Formula	Space group	System	experimental value	Method	Average volume per atom [Å3/atom]
GaAlP2	P3m1	-2% biaxial strain in the (0001) plane	-	r²SCAN	19.9
Li8Te3O	Pm-3m	-	-	PET-MAD-S 1.6 (machine-learned potential)	18.5
ScNi$_{2}$Si$_{2}$	Fmmm	-	-	LDA	13.2
rock-salt CaS	Fm-3m	at 4 GPa	CaS (Fm-3m) at ambient pressure: volume = 23.03 Å³/atom (diffraction)	PET-OMAD-S (machine-learned potential)	21.0